First-principles data

ZnSb2O6 (P-31m); r2SCAN; average volume per atom: 11.6 Å³ per atom [measured: ZnSb2O6 (P42/mnm): volume = 11.19 Å³/atom (diffraction)]
Rb3AgNp2O9 (P-3m1); r2SCAN; average volume per atom: 16.2 Å³ per atom
HfNiCuAl (P6₃mc, no. 186); r2SCAN; average volume per atom: 14.6 Å³ per atom
CsUVCl₆ (P312, no. 149); r2SCAN+U+rVV10; average volume per atom: 34.3 Å³ per atom